Calculated properties

Q: What does r2SCAN give for perovskite KCuF3 (I4/mcm) (remark: without LO-TO splitting)?
A: The highest phonon wavenumber at q = 0 (without LO–TO splitting) is 496 cm^-1.

Task: estimate the vdW-DF-cx result for rock-salt CoO (Fm-3m) (remark: without LO-TO splitting).
Answer: highest phonon wavenumber at q = 0 (without LO–TO splitting) 382 cm^-1
Experiment gives it a highest zone-centre phonon of 335.2 cm⁻¹ (295 K, infrared reflectivity).

Q: What does BEEF-vdW give for rock-salt SrS (Fm-3m) (remark: without LO-TO splitting)?
A: The highest phonon wavenumber at q = 0 (without LO–TO splitting) is 170 cm^-1.
As measured, it has a zone-centre TO phonon of 185 cm⁻¹.

Q: What does revPBE give for scheelite-type barium molybdate (remark: without LO-TO splitting)?
A: The highest phonon wavenumber at q = 0 (without LO–TO splitting) is 867 cm^-1.
Measurements on it find a highest zone-centre phonon of 892 cm⁻¹ (spontaneous Raman).

Task: estimate the vdW-DF2 result for rocksalt lead sulfide (remark: negative for an imaginary frequency, though too near zero to be told from a real one; without LO-TO splitting).
Answer: highest phonon wavenumber at q = 0 (without LO–TO splitting) -19 cm^-1
Experiment gives it a highest zone-centre phonon of 65 cm⁻¹ (at 300 K).

Q: What does PBE0 give for tetragonal EuPd₂Si₂ (I4/mmm) (remark: without LO-TO splitting)?
A: The highest phonon wavenumber at q = 0 (without LO–TO splitting) is 380 cm^-1.
Experimentally, it has a highest zone-centre phonon of 339 cm⁻¹ (tetragonal ThCr2Si2-type, single crystal, 300 K, Raman scattering).

Task: estimate the PBE result for wulfenite (lead molybdate) (remark: without LO-TO splitting).
Answer: highest phonon wavenumber at q = 0 (without LO–TO splitting) 856 cm^-1
Measurements on PbMoO4 (I41/a) find a highest zone-centre phonon of 866 cm⁻¹ (powder, Raman).

Task: estimate the vdW-DF3-opt2 result for rock-salt RbI (Fm-3m) (remark: without LO-TO splitting).
Answer: highest phonon wavenumber at q = 0 (without LO–TO splitting) 82 cm^-1
In the lab, RbI (Fm-3m) shows a highest zone-centre phonon of 76 cm⁻¹ (film, far-infrared transmission).